Task: estimate the rev-vdW-DF2 result for IrTe$_6$Br$_3$ (space group R$\bar{3}$c) (+1.5% uniaxial deformation along [0001]).
Answer: directionally averaged hole effective mass (harmonic mean) 0.602 m_e, strain energy E$_s$ 1.084 meV per atom and σ (uniaxial, tension positive) 0.775 GPa

Task: estimate the PET-OMat-S (machine-learned potential) result for Fe$_5$CoNi$_6$ (space group Cmmm).
Answer: atomic volume 11 Å³ per atom

Q: What does optB88-vdW give for ZrNbTi$_2$Si$_4$ (space group Pmmm)?
A: The density of states N(E) averaged over approximately E$_F$ ± 0.2 eV is 0.556 states/eV per atom.

Q: What does HISS give for ordered Mg$_{0.25}$Zn$_{0.75}$Te (space group P$\bar{4}$3m)?
A: The calculated bandgap is 2.7 eV.
Experiment gives Mg0.25Zn0.75Te (alloy, F-43m) a band gap of 2.4 eV (UV-vis-NIR transmittance).

Task: estimate the vdW-DF2 result for Rh2CoBi (space group I4/mmm) (remark: doubtful: it includes the strain energy of another functional's geometry).
Answer: enthalpy of formation 0.4 eV atom⁻¹

Q: What does LMBJ give for C$_4$Te$_6$ (space group P2$_1$/c)?
A: The average electron effective mass is 0.67 m_e.

Q: What does r2SCAN+D3(BJ) give for C$_4$H$_8$Cl$_2$N$_8$Zn (space group P2$_1$/c) (at p = 3 GPa)?
A: The directionally averaged hole effective mass (harmonic mean) is 5.981 m_e.

Q: What does r2SCAN give for HfFe2Sn3 (space group Cmmm)?
A: The density of states N(E) averaged over approximately E$_F$ ± 0.2 eV is 0.711 states/eV per atom.

Q: What does HSE06 give for ZnInAsSe (space group R3m) (under biaxial strain of +1.5% in the (0001) plane)?
A: The calculated bandgap is 1.0 eV.

Q: What does SevenNet-0 (machine-learned potential) give for Sc$_2$ZrNiCu$_2$Ga$_3$ (space group Cm)?
A: The enthalpy of formation is -0.6 eV atom⁻¹.

Q: What does PBEsol+SOC give for Zn3PrBi2 (space group P-3m1) (+2.4% biaxial strain in the (0001) plane)?
A: The calculated bandgap is 0.0 eV.

Q: What does PBEsol give for AlB2-type VB2 (space group P6/mmm) (-2.4% biaxial strain in the (0001) plane, other dimensions held)?
A: The density of states N(E) averaged over approximately E$_F$ ± 0.2 eV is 0.385 states/eV per atom, the avg. Fermi velocity v$_F$ is 5.155 10⁵ m/s, the strain energy E$_s$ is 24.15 meV per atom and the average in-plane stress (tensile positive) is -22.34 GPa.

Q: What does HSE12s give for CrPS$_2$ (space group C2/m)?
A: The calculated bandgap is 0.0 eV.

Task: estimate the OFR2 result for Ir$_3$CuAl$_4$ (space group I4/mmm) (I4/mmm-type order, 50% pairs of dissimilar atoms) (remark: doubtful: it includes the strain energy of another functional's geometry).
Answer: relative energy E$_{rel}$ (reference: P4/mmm ordering) -1.028 meV per atom

Task: estimate the AM05 result for MnPt$_2$Sn (space group Fm$\bar{3}$m).
Answer: net spin moment 1.0 μ_B/atom

Q: What does mBEEF give for UFeAl (space group P$\bar{6}$2m) (remark: doubtful: it includes the strain energy of another functional's geometry)?
A: The enthalpy of formation is 0.0 eV atom⁻¹.
In the lab, UFeAl (P-62m) shows a formation enthalpy of -74.1 kJ/mol (high-temperature calorimetry).

Q: What does PET-OMAD-S (machine-learned potential) give for CaTiIrAl (space group P4222)?
A: The enthalpy of formation is -0.3 eV atom⁻¹.

Q: What does r2SCAN give for Mg4ZnS5 (space group R3m) (-1.5% uniaxial strain along [11-20])?
A: The directionally averaged hole effective mass (harmonic mean) is 0.693 m_e, the strain energy E$_s$ is 1.063 meV per atom and the σ (uniaxial, tension positive) is -1.017 GPa.

Q: What does TASK give for B5PAs3Sb (space group R3m) (-1% biaxial strain in the (0001) plane)?
A: The calculated bandgap is 0.6 eV.

Q: What does HSE06 give for γ-Si$_3$N$_4$ (-1.6% uniaxial deformation along [110]) (remark: doubtful)?
A: The directionally averaged hole effective mass (harmonic mean) is 0.707 m_e.

Task: estimate the SCAN result for CrFCl$_2$ (space group Immm) (under biaxial strain of -1% in the (001) plane).
Answer: net spin moment 0.8 μ_B/atom

Q: What does r2SCAN+D3(BJ) give for Li$_4$H$_{16}$As$_3$PC$_4$O$_{12}$ (space group P1) (remark: doubtful: the cell isn't fully relaxed)?
A: The enthalpy of formation is -1.1 eV atom⁻¹.

Task: estimate the PBEsol result for Ru2RhNiAl4 (space group P4mm).
Answer: shear modulus (VRH average) 110.9 GPa, Hill Young's modulus E$_H$ 281.6 GPa, elastic stiffness c11 320.0 GPa, elastic stiffness c12 149.9 GPa, elastic stiffness c13 135.3 GPa and elastic stiffness c33 350.2 GPa

Task: estimate the SOGGA result for Zr$_4$N$_4$AtI$_3$ (space group Pmm2) (remark: doubtful: it includes the strain energy of another functional's geometry).
Answer: relative energy E$_{rel}$ (reference: Fmm2 ordering) 0.105 meV per atom